Calculated properties

| compound | space group | method | volume [Å^3/atom] | expt. |
|---|---|---|---|---|
| CsCl-type LaCd | #221 | r²SCAN | 30.4 | volume 29.89 Å³/atom (diffraction) |